DFT results

According to PBEsol, ordered Mg0.2Hg0.8Se0.8Te0.2 in I-4m2 (+3.6% biaxial strain parallel to (001)) has a volume per atom of 30 Å³/atom.

At the PBEsol level, AcNa2Se4Y in P2/m shows a volume per atom of 27 Å³/atom.

According to PET-MAD-S 1.6 (machine-learned potential), ordered Hf0.25Zr1.75Si in Amm2 has a volume per atom of 19 Å³/atom.

At the r2SCAN+D3(BJ) level, AsBrCl2 in P1 (at 6 GPa) shows a volume per atom of 23 Å³/atom.

At the r2SCAN level, BaSrNb2O6 in Fm-3m shows a volume per atom of 13 Å³/atom.

According to r2SCAN, MgS3Zn2 in P3m1 has a volume per atom of 21 Å³/atom.

According to r2SCAN, GaMg3N in Pm-3m has a volume per atom of 15 Å³/atom.

According to PBEsol, HgO3Pb in R3c has a volume per atom of 14 Å³/atom.

According to r2SCAN, O6PtSrTe in P312 (-4.5% biaxial strain parallel to (0001)) has a volume per atom of 14 Å³/atom.

According to PBEsol, ordered Ga0.5Al0.5BP2 in Cm has a volume per atom of 15 Å³/atom.

According to r2SCAN, P2ScY2Zr in Immm (+1.6% biaxial strain parallel to (001)) has a volume per atom of 21 Å³/atom.

At the PET-OMat-S (machine-learned potential) level, ordered W0.75Mo0.25 in R-3m shows a volume per atom of 16 Å³/atom.

According to HSE06, ordered CdSe0.5Te0.5 in Pmmn has a volume per atom of 26 Å³/atom.

According to r2SCAN, Mo3V6W2Zn in Immm has a volume per atom of 14 Å³/atom.

At the r2SCAN level, C15 Cr2Ta ([111] axis strained uniaxially by +2%) shows a volume per atom of 14 Å³/atom. In experiments on unstrained Cr2Ta (P63/mmc), the volume is 14.11 Å³/atom (diffraction).

At the HSE06 level, AgAuNa2Se2 in P-6m2 shows a volume per atom of 23 Å³/atom.

According to CHGNet 0.3.0 (machine-learned potential), MgPb2Se4Sn in P2/m has a volume per atom of 27 Å³/atom.

According to PET-OMAD-S+D3(BJ) (machine-learned potential), Br4Cl2NaRbTe in C2 (remark: doubtful: it relaxed to a cell whose proportions differ from the given one's by over 8%) has a volume per atom of 33 Å³/atom.

According to mBEEF, AlCuLiSc in F-43m has a volume per atom of 15 Å³/atom.

According to PBEsol, Ga4PtRu2 in I4/mmm has a volume per atom of 15 Å³/atom.

According to LDA, GaSb3Se4Te2 in Cm (remark: doubtful: this method may have relaxed the cell to another structure than the given one) has a volume per atom of 27 Å³/atom.

At the PBEsol level, Mo3Ta4W2 in P-3m1 shows a volume per atom of 16 Å³/atom.

According to MACE-MPA-0+D3(BJ) (machine-learned potential), cinnabar (mercury sulfide) has a volume per atom of 24 Å³/atom. Measurements on it find a volume of 23.55 Å³/atom (diffraction).

According to r2SCAN, AlMo2Nb in Ama2 has a volume per atom of 16 Å³/atom.